{"formula": "tetragonal Al6NiCu3Pt6", "sg": "I4mm", "xc": "PET-OMat-S (machine-learned potential)", "Voigt–Reuss–Hill shear modulus [GPa]": 49.92, "aggregate Young's modulus Y (VRH) [GPa]": 134.2, "maximum zone-centre phonon frequency ω_max of the modelled cell [cm^-1]": 403.7, "mixing enthalpy with respect to P4mm Pt3Cu2Al3 and P4mm Pt3Ni2Al3 [meV/atom]": -14.94, "Poisson's ratio from the Hill-averaged bulk and shear moduli": 0.344, "speed of sound (longitudinal, polycrystalline) [km/s]": 4.296}
{"formula": "Ti4FeRh", "sg": "P4/mmm", "xc": "DFT-r2SCAN", "ΔE_f [eV/atom]": -0.38}
{"formula": "cubic Y4P3Bi", "sg": "Pm-3m", "xc": "PET-OMat-S (machine-learned potential)", "Poisson's ratio from the Hill-averaged bulk and shear moduli": 0.229, "speed of sound (longitudinal, polycrystalline) [km/s]": 4.952, "isotropic aggregate V_S [km/s]": 2.935, "θ_D from elastic constants [K]": 330.4}
{"formula": "fergusonite yttrium niobate", "sg": "C2/c", "xc": "BEEF-vdW", "calculated largest energy gap near the Fermi level [eV]": 3.865, "calculated HOMO-LUMO gap [eV]": 3.865, "measured": "band gap 4.1 eV (powder, absorption edge and luminescence excitation)"}
{"formula": "monoclinic Sc6GeTe5", "sg": "C2/m", "xc": "DFT-PBEsol", "N(E) within ~0.4 eV of E_F [states/eV per atom]": 0.556, "Voigt–Reuss–Hill shear modulus [GPa]": 37.30, "aggregate Young's modulus Y (VRH) [GPa]": 94.78, "Poisson's ratio from the Hill-averaged bulk and shear moduli": 0.271, "speed of sound (longitudinal, polycrystalline) [km/s]": 4.566, "isotropic aggregate V_S [km/s]": 2.561}
{"formula": "tetragonal Cu3CoTi4", "sg": "I4mm", "xc": "DFT-PBEsol", "N(E) within ~0.2 eV of E_F [states/eV per atom]": 0.831, "Voigt–Reuss–Hill shear modulus [GPa]": 60.41, "aggregate Young's modulus Y (VRH) [GPa]": 160.0, "elastic stiffness constant C11 [GPa]": 247.5, "elastic stiffness constant C12 [GPa]": 80.16, "elastic stiffness constant C13 [GPa]": 129.4}
{"formula": "tetragonal ZnLaSi", "sg": "I-4m2", "case": "(100) surface, 4.2-Å-thick slab", "xc": "DFT-HSE06", "remark": "doubtful: this k-mesh is coarse for a metal", "E_vac − E_VBM [eV]": 2.96}
{"formula": "monoclinic Cr2MnAg2S6", "sg": "C2/m", "xc": "DFT-PBEsol", "lowest Γ-point phonon frequency excluding acoustic modes (imaginary reported as negative) [cm^-1]": 20.09}
{"formula": "trigonal WNbTiN3", "sg": "P3m1", "case": "neutral N monovacancy (next to 3 Nb and 3 W), 24 atoms/cell", "xc": "LAK", "N(E) within ~0.4 eV of E_F [states/eV per atom]": 0.463}
{"formula": "tetragonal Cu2AgI4", "sg": "P-42m", "case": "Zn atom occupying a Cu lattice site, 1/8 substitution", "xc": "GFN1-xTB (tight binding)", "N(E) within ~0.4 eV of E_F [states/eV per atom]": 1.313}
{"formula": "monoclinic ZrHfS2Se2", "sg": "Pm", "case": "two-dimensional structure, number of layers: 1", "xc": "rVV10", "energy of cleavage [J/m^2]": 0.38}
{"formula": "monoclinic YLa5C3Se3", "sg": "Cm", "xc": "DFT (LDA)", "remark": "doubtful: it includes the strain energy of another functional's geometry", "mixing enthalpy with respect to R-3m Y2CSe and R-3m La2CSe [meV/atom]": 12.94}
{"formula": "Ta5W4Cu", "sg": "P4/mmm", "case": "(110) surface, 6.8 Å film", "xc": "EAM (force field)", "surface energy γ [J/m^2]": 2.18}
{"formula": "orthorhombic Pd3Ta", "sg": "Pmmn", "case": "(100) surface, 6.8-Å-thick slab", "xc": "DFT-r2SCAN", "calculated E_g [eV]": 0.00}
{"formula": "monoclinic Au3AgSb", "sg": "C2/c", "xc": "optB86b-vdW", "remark": "doubtful: it includes the strain energy of another functional's geometry", "ΔE_f [eV/atom]": 0.03}
{"formula": "MgCu3Zn9", "sg": "P-1", "case": "neutral Cu vacancy (next to 2 Cu and 8 Zn), 26-atom cell, from the pure elements", "xc": "PET-OMat-S (machine-learned potential)", "defect formation energy [eV]": 0.61}